First-principles data

r2SCAN+rVV10 gives Hg2Ge2Sb3P [C2] a shear modulus G of 25 GPa and an E-modulus of 65 GPa.
r²SCAN gives TiNb7 [Im-3m] (remark: the magnetic order is undecided) a magnetization M of 0.00 μB/atom.
a learned potential, on slabs that it relaxed and DFT didn't gives YVO3 [Pnma] an area-weighted surface energy of the Wulff shape (MLIP-relaxed slabs, no DFT relaxation) of 1.77 J m-2, an area fraction of the dominant facet family in the Wulff shape (MLIP-relaxed slabs, no DFT relaxation) of 56 %, a Wulff shape flatness (MLIP-relaxed slabs, no DFT relaxation) of 1.01, a Wulff shape elongation (MLIP-relaxed slabs, no DFT relaxation) of 1.04 and a Wulff shape sphericity (MLIP-relaxed slabs, no DFT relaxation) of 0.94.
HSE predicts that Zr2N2S [P-3m1] has a theoretical minimum vertical gap between the valence and conduction bands of 2.62 eV and a theoretical energy gap including spin-orbit interaction of 1.43 eV. As measured, Zr2N2S (P63/mmc) has an optical gap of 2.9 eV (film, nanostructure, 99 nm, ellipsometry).
r2SCAN+rVV10 gives Pb3SnSe4 [Pm-3m] a magnetization M of 0.00 μB/atom.
r²SCAN gives MnAl6 [Cmcm] a formation energy of -0.12 eV atom⁻¹. In experiments on it, the formation enthalpy is -86.65 kJ/mol, or -0.1283 eV/atom.
HSE gives Zn2SeO5 [C2/c] a theoretical minimum vertical gap between the valence and conduction bands of 2.76 eV and a theoretical energy gap including spin-orbit interaction of 2.64 eV.
r²SCAN gives AlTi3N4 [Pm-3m] a shear modulus G of 200 GPa and an E-modulus of 487 GPa.
r²SCAN predicts that Fe3Ni4Ga [P4/mmm] has a theoretical VBM–CBM gap of 0.00 eV.
B3LYP gives Ca7Zn24GeO32 [P1] a ρ_calc of 4.70 g/cc and an energy relative to competing phases of 97 meV/atom.
r2SCAN+rVV10 gives BaSe2 [C2/c] a mean atomic volume of 33.0 A^3/atom. As measured, BaSe2 (C2/c) has a volume of 33.10 Å³/atom (diffraction).
r²SCAN predicts that Hf6Co7Ga16 [Fm-3m] has a mean atomic volume of 14.6 A^3/atom.
r²SCAN gives interstitial Li in Fe5AlSi4 [P4/mmm] (remark: with the framework broken) an E_bind (single Li interstitial) of -5.56 eV.
r2SCAN+rVV10 gives TaMoN [P4/nmm] a mean atomic volume of 12.2 A^3/atom. As measured, it has a volume of 12.34 Å³/atom (diffraction).
r²SCAN predicts that the (001) surface of Sr3CaMn2O8 [P4mm] has an E_ads(Cl) from r2SCAN of 0.32 eV.
derived from r2SCAN, and from the RPA on the lowest face (on RPBE's orbitals, with r2SCAN's relaxation) predicts that CrB-type NbB [Cmcm] has a shear modulus × atomic spacing / surface energy (RPA) of 13.7.